{"formula": "ScTaCO", "sg": "P-6m2", "xc": "DFT (PBE)", "remark": "doubtful: it includes the strain energy of another functional's geometry", "ΔH_f [eV/atom]": -1.54}
{"formula": "WSeS", "case": "freestanding sheet", "xc": "PBEsol+SOC", "computed electronic band gap [eV]": 1.36}
{"formula": "Mg2SnSiO6", "sg": "R3", "case": "[0001] axis strained uniaxially by +3.6%", "xc": "DFT (PBE)", "total (electronic + ionic) dielectric constant": 11.8}
{"formula": "PbGe", "sg": "F-43m", "xc": "rev-vdW-DF2", "volume [Å^3/atom]": 33.9}
{"formula": "SiGeS4", "sg": "P21", "xc": "PBE+D3", "electron effective mass [mₑ]": 1.26}
{"formula": "NbSe2", "case": "freestanding sheet, biaxial in-plane strain ε = -2.4%", "xc": "PET-MAD-S 1.6 (machine-learned potential)", "frequency of the lowest Γ-point optical mode (negative values denote imaginary frequencies) [cm^-1]": 114.5}
{"formula": "Mo2S3Se", "sg": "P21/m", "xc": "PBE+D3(BJ)", "computed electronic band gap [eV]": 0.69, "expt.": "Mo2S3Se (alloy, P63/mmc): optical gap = 1.79 eV (1 layer, photoluminescence)"}
{"formula": "In2SiGeO7", "sg": "Cm", "case": "[001] axis strained uniaxially by -0.8%", "xc": "DFT (PBE)", "computed electronic band gap [eV]": 2.48}
{"formula": "ReMoS4", "case": "freestanding sheet", "xc": "DFT (LDA)", "density of states within about 0.2 eV of the Fermi energy [states/eV per atom]": 0.476}
{"formula": "MgHf2O5", "sg": "Cmcm", "xc": "DFT (r2SCAN)", "ΔH_f [eV/atom]": -3.55}
{"formula": "orthorhombic GeS", "sg": "Pnma", "xc": "DFT (r2SCAN)", "electron effective mass [mₑ]": 0.32}
{"formula": "Cd2Zn2S3Se", "sg": "Cm", "xc": "Stillinger-Weber (force field)", "remark": "without LO-TO splitting", "top zone-centre optical mode [cm^-1]": 432}
{"formula": "Li2TiMoO6", "sg": "R3", "xc": "MACE-MPA-0 (machine-learned potential)", "volume [Å^3/atom]": 10.5}
{"formula": "S", "sg": "P3121", "xc": "GW (G₀W₀@LDA)", "computed minimum vertical band gap [eV]": 3.233}
{"formula": "RhAl", "sg": "P63/mmc", "xc": "MS2", "density of states within about 0.2 eV of the Fermi energy [states/eV per atom]": 0.607}
{"formula": "Cs2Te3", "sg": "Cmc21", "case": "shear strain of +2.25% between the [100] and [010] directions", "xc": "DFT (PBEsol)", "computed electronic band gap [eV]": 0.52}
{"formula": "TiWAl6", "sg": "C2/m", "case": "[010] axis strained uniaxially by +1.5%", "xc": "DFT (PBEsol)", "density of states within about 0.2 eV of the Fermi energy [states/eV per atom]": 0.285, "energy relative to the unstrained structure [meV/atom]": 1.977, "uniaxial tensile stress (negative in compression) [GPa]": 2.751}
{"formula": "Al6P5As", "sg": "R3", "xc": "GFN1-xTB (tight binding)", "remark": "without LO-TO splitting", "top zone-centre optical mode [cm^-1]": 387}
{"formula": "Zr4S4SeTe3", "sg": "R3m", "xc": "PET-MAD-S 1.6 (machine-learned potential)", "compression modulus [GPa]": 38}
{"formula": "SnSiO4", "sg": "P2", "xc": "HSE06@PBE", "computed electronic band gap [eV]": 4.52}
{"formula": "tetragonal HfO2", "case": "[001] axis strained uniaxially by -1%", "xc": "HSE06@PBE", "computed minimum vertical band gap [eV]": 6.540, "expt.": "unstrained HfO2 (phase not stated): smallest direct gap = 5.9 eV"}
{"formula": "W2MoO9", "sg": "Cmmm", "case": "+0.8% (001) biaxial strain", "xc": "PW91", "remark": "doubtful: the gap is so narrow that the bands may be crossed or inverted", "computed minimum vertical band gap [eV]": 0.849}
{"formula": "HfZrSi2O8", "sg": "I-4m2", "case": "-3% (110) biaxial strain", "xc": "DFT (PBE)", "computed electronic band gap [eV]": 4.79}
{"formula": "Cs4PdNiSb4", "sg": "C2/m", "case": "constrained to the Cs4PdNiAs4 lattice", "xc": "LAK", "computed electronic band gap [eV]": 0.19}